Computed values

In experiments on LiIO3 (P63), the band gap is 4.37 eV (room-temperature experimental gap). We ran GW (G0W0 from PBE) on LiIO₃ (#173) and found that its calculated band gap is 4.99 eV. We ran PBEsol on Zn₂HfGeO₆ (#146) (pressurized to 4 GPa) and found that its calculated band gap is 3.17 eV. Experiment gives B6As (R-3m) a band gap of 3.47 eV. We ran HSE06@PBE on boron subarsenide (B₆As) and found that its calculated band gap is 3.39 eV. When Sc3YIn2Ga3N9 (P31m) is calculated with PBE, the calculated band gap is 1.87 eV. As measured, CuNbO3 (phase not stated) has a band gap of 2.0 eV (approximate). We ran HSE03 on CuNbO₃ (#12) and found that its calculated band gap is 1.99 eV. We ran HSE06 on BiGaO2Te (I4mm) and found that its calculated band gap is 0.00 eV. When calcite-type ScBO₃ (under +3.6% shear between [0001] and [11̄00]) is calculated with GW (G0W0 from PBE), the calculated band gap is 6.92 eV. We ran HSE06@PBE on Pb₂PTaO₆ (#38) and found that its calculated band gap is 1.48 eV. We ran RPBE on C15 HfNi₂ (#227) and found that its calculated band gap is 0.00 eV. In experiments on Ba0.5Sr0.5TiO3 (alloy, Pm-3m), the optical gap is 3.96 eV (film). When BaSrTi₂O₆ (#225) is calculated with PBEsol, the calculated band gap is 1.86 eV. We ran PBEsol on a sheet of ZnGeCl6 and found that its calculated band gap is 2.43 eV. We ran PBE0@PBE on Na₂TaNbO₆ (#99) and found that its calculated band gap is 4.29 eV.